Computed values

Formula & Symmetry & Case & experimental value & Method & Volume [Å3/atom] \\
\hline
Na$_{2}$Zn$_{3}$Cd$_{5}$P$_{2}$As$_{4}$ & Fmm2 & - & - & GGA-PBEsol & 22.2 \\
Mn8Co10NiPd & I4/mmm & +2.4% biaxial strain in the (001) plane & - & GGA-PBEsol & 11.4 \\
C$_{9}$H$_{9}$ClO$_{3}$ & P2$_{1}$ & at a pressure of 0.5 GPa & C9H9ClO3 (P21) at ambient pressure: volume = 10.29 Å³/atom (122 K, diffraction) & rVV10 & 9.6 \\
Ir4CuAl3 & Pmmm & - & - & vdW-DF-cx & 13.4 \\